Calculated properties

We ran PBEsol on trigonal HfCo2P2 (P-3m1, trigonal) and found that its volume is 13 Å³ per atom.
When monoclinic ordered CsPbI1.75Cl1.25 (Pm, monoclinic) is calculated with PBEsol, the volume is 40 Å³ per atom.
When orthorhombic Co4Ni (Immm, orthorhombic) is calculated with MEAM (force field), the volume is 11 Å³ per atom.
When orthorhombic CsPbI2Cl (Pmn21, orthorhombic) is calculated with PET-MAD-S 1.6 (machine-learned potential), the volume is 42 Å³ per atom.
When orthorhombic TiMo3 (Immm, orthorhombic) is calculated with r2SCAN, the volume is 16 Å³ per atom.
When Be4SO3 (Imma) is calculated with HSE06, the volume is 9 Å³ per atom.
When trigonal CaMg5P4 (P-3m1, trigonal) is calculated with PBEsol, the volume is 20 Å³ per atom.
We ran r2SCAN on monoclinic MoNbAs3 (C2/m, monoclinic) and found that its volume is 19 Å³ per atom.
We ran HSE06 on Ti6Al2PN (C2/m) and found that its volume is 15 Å³ per atom.
We ran PET-MAD-S 1.6 (machine-learned potential) on tetragonal BaPdZnSb2 (P4/nmm, tetragonal) and found that its volume is 25 Å³ per atom.
When trigonal InGeO3 (P-31m, trigonal) is calculated with HSE06, the volume is 15 Å³ per atom.
We ran PET-OMat-S (machine-learned potential) on monoclinic ordered Hf2.5Zr3.5FeNi (C2, monoclinic) and found that its volume is 19 Å³ per atom.
We ran PET-MAD-S 1.6 (machine-learned potential) on tetragonal MgAu7Al2 (I4/mmm, tetragonal) and found that its volume is 18 Å³ per atom.
When orthorhombic ZnSiSbAs (I212121, orthorhombic) is calculated with PET-OMAD-S (machine-learned potential), the volume is 24 Å³ per atom.
We ran r2SCAN+D3(BJ) on monoclinic Nb2MoSe6 (C2/m, monoclinic) and found that its volume is 22 Å³ per atom.
We ran r2SCAN on monoclinic Ru2CuAl6 (C2/m, monoclinic) and found that its volume is 14 Å³ per atom.
When monoclinic ZrTaC2 (C2/m, monoclinic) is calculated with PBEsol, the volume is 12 Å³ per atom.
We ran vdW-DF-cx on orthorhombic LiAgCuTaTe4 (P222, orthorhombic) and found that its volume is 30 Å³ per atom.
When hexagonal Sr6CuAg5Zn6 (P-62m, hexagonal) is calculated with PET-OMat-S (machine-learned potential), the volume is 25 Å³ per atom.
We ran MS0 on Fe4As4Sb3P (Cm) and found that its volume is 16 Å³ per atom.
When monoclinic Pd2CuSn4 (C2/m, monoclinic) is calculated with PBEsol, the volume is 20 Å³ per atom.
We ran PBEsol on rhombohedral CaTaN2 (R-3m, rhombohedral) and found that its volume is 12 Å³ per atom.
We ran PET-OMat-S+D3(BJ) (machine-learned potential) on rhombohedral ZrSHCl (R3m, rhombohedral) and found that its volume is 17 Å³ per atom.
When monoclinic TeS (C2, monoclinic) is calculated with HSE06+D3(BJ), the volume is 27 Å³ per atom.
We ran PET-MAD-S 1.6+D3(BJ) (machine-learned potential) on monoclinic In2Al3GaN6 (Pm, monoclinic) and found that its volume is 12 Å³ per atom.
We ran PBEsol on orthorhombic Nb3TaC3 (Cmcm, orthorhombic) and found that its volume is 12 Å³ per atom.
When CaNb2Ru3 (P4/mmm) is calculated with PBEsol, the volume is 17 Å³ per atom.
As measured, ScPtSn (P-62c) has a volume of 19.13 Å³/atom (diffraction). We ran r2SCAN on ScPtSn (P-62m) and found that its volume is 20 Å³ per atom.
We ran PBEsol on Cd4Zn2Se3STe2 (Cm) and found that its volume is 28 Å³ per atom.
When monoclinic ZrTa5Ru8Ga2 (P2/m, monoclinic) is calculated with PBEsol, the volume is 15 Å³ per atom.
We ran optB86b-vdW on orthorhombic ordered Ta0.5Nb1.5Ru (Amm2, orthorhombic) and found that its volume is 17 Å³ per atom.
We ran PET-OMat-S (machine-learned potential) on monoclinic NiPdPt2Bi4 (P2/m, monoclinic) and found that its volume is 23 Å³ per atom.